Calculated properties

With DFT (PBEsol), we obtain for tetragonal CoPt [P4/nmm] a bulk elastic modulus of 259 GPa.
Calculations on TiGeSi [Fdd2] with r²SCAN+rVV10 yield a mean atomic volume of 14.8 A^3/atom.
With r²SCAN0, we obtain for zinc-blende boron arsenide (+2.25% [110]/[001] shear strain) a calculated E$_{gap}$ of 2.52 eV. Experimentally, unstrained BAs (zincblende, F-43m) has a band gap of 1.83 eV (single crystal, UV-Vis transmission).
With DFT (r2SCAN), we obtain for tetragonal Zr$_6$WPt [I4/mmm] (uniaxially strained by -2.4% along [110], zero transverse strain) a DOS within ~0.2 eV of E$_F$ of 0.989 states/eV per atom, a strain energy of 7.766 meV atom⁻¹ and an axial stress under uniaxial loading (tensile positive) of -5.248 GPa.
Calculations on tetragonal VNi [P4/mmm] with DFT (LDA) yield a DOS within ~0.2 eV of E$_F$ of 0.876 states/eV per atom and an average Fermi velocity of 3.846 10⁵ m/s.
Calculations on tetragonal K$_2$Ca$_2$PAs [P4mm] with vdW-DF3-opt1 yield a directional harmonic mean hole mass ⟨1/m$_h$*⟩⁻¹ of 1.093 m_e.
With DFT (PBEsol), we obtain for monoclinic Sr$_2$MnMgO$_2$Se$_2$ [Cm] a transverse sound velocity v$_t$ of the polycrystalline aggregate of 2.477 km/s and a Debye temperature Θ$_D$ from the average sound velocity of 299.6 K.
With HISS, we obtain for trigonal CaMn$_2$P$_2$ [P-3m1] ([0001] axis strained uniaxially by -1.5%) a magnetic moment of 2.00 μB/atom.
With DFT (PBEsol), we obtain for orthorhombic Ga$_2$Al$_2$PAs$_3$ [Fmm2] (ε$_{biax}$ = +1.5% in the (001) plane, all other strains zero) (remark: doubtful) an average ε$_∞$ of 11.25 and a long-wavelength index of refraction (isotropic average) of 3.354.
Calculations on InAlP2 [P3m1] with WC yield a calculated minimum vertical band gap of 1.470 eV. When Al0.5In0.5P (alloy, F-43m) is measured, the smallest direct gap is 2.69 eV (film, 5 K).
With DFT (LDA), we obtain for cubic Ti$_4$IrRh$_3$Sb$_4$ [P-43m] (remark: doubtful: it includes the strain energy of another functional's geometry) a TiRhSb–TiIrSb mixing energy (F-43m endmembers as reference) of -1.592 meV atom⁻¹.
Calculations on tetragonal SrZn$_3$Al [I4mm] with DFT (PBEsol) yield a formation energy per atom of -0.21 eV/atom.